DFT results

According to PBE+D3(BJ), a two-dimensional structure of MoPBr [P6_3mc, No. 186] (1L) (remark: doubtful) has an ionization potential of 6.05 eV.
At the DFT-LDA level, the Hf2V2CN3 (010) surface [C2/m, No. 12] (thickness t = 7.7 Å) shows a work function of 3.55 eV.
According to PBE+D3(BJ), Bi8TeSe5 [P2/m] has an energy of mixing from Bi4Te3 and Bi4Se3 in the R-3m structure of 11.42 meV/atom.
According to DFT (PBE), a neutral Ga vacancy (next to 1 Ga and 3 Se) in a sheet of Ga2TeSe (36-atom cell, from the pure elements) (remark: doubtful: it includes the strain energy of another functional's geometry) has a formation energy of 1.92 eV.
At the DFT (PBEsol) level, the SiGe (100) surface [Imm2, No. 44] (film thickness: 3.9 Å, termination: H) shows an ionization potential of 4.98 eV.
According to optB88-vdW, the (100) surface of TiPtSi2 [Pmn21] (4.0 Å film) has a work function of 4.86 eV.
According to DFT (PBEsol), the Ag2CuSn (010) surface [Pm, No. 6] (thickness t = 6.9 Å) (remark: doubtful) has a density of states within about 0.2 eV of the Fermi level of 0.329 states/eV per atom.
According to WC, the (001) surface of YNbO4 (yttrium niobate) [P2/c, No. 13] (thickness t = 10.5 Å) has an electron affinity of 3.69 eV.
At the r2SCAN meta-GGA level, the point defect As_Se (10-fold site) in a sheet of PdTa2S4Se2 (25% As doping) (remark: doubtful) shows a work function of 5.21 eV.
According to DFT (PBEsol), NiSi (nickel monosilicide) [Pmmn, No. 59] has a volume of 11.3 Å³ per atom. As measured, NiSi (Pnma) has a volume of 12.15 Å³/atom (diffraction).
According to HSE06@PBE, the anti-CdCl2-type caesium oxide (11-20) surface (thickness t = 4.1 Å) has an ionization potential of 3.12 eV.
At the rSCAN level, the HfSe (11-20) surface [P-6m2, No. 187] (thickness t = 3.5 Å) (remark: doubtful: it includes the strain energy of another functional's geometry) shows a surface energy of 1.22 J/m².
According to DFT (PBEsol), the CdHgSSe (11-20) surface [R3m, No. 160] (thickness t = 6.4 Å) has a mean distance to the nearest neighbour of 2.517 Å, a distance between the film's outermost nuclei of 4.668 Å and a shortest distance between two atoms of 2.468 Å.
At the DFT (PBEsol) level, the point defect Hg_In (site 2 of 2) in In2GaSb3 [P3m1, No. 156] (substituted fraction x = 1/8) shows a density of states within about 0.4 eV of the Fermi level of 0.151 states/eV per atom.
According to optB86b-vdW, the (110) surface of FeCo2NiB2 [Fmm2] (7.2 Å film) has a density of states within about 0.2 eV of the Fermi level of 0.937 states/eV per atom, a spin polarisation near the Fermi level of -51.70 % and a largest spin moment on one atom of 2.539 μB.
At the MACE-MPA-0+D3(BJ) (machine-learned potential) level, the neutral point defect V_Sn in half-Heusler TiPtSn (relative to the pure elements, supercell of 24 atoms) shows a formation energy of 4.02 eV.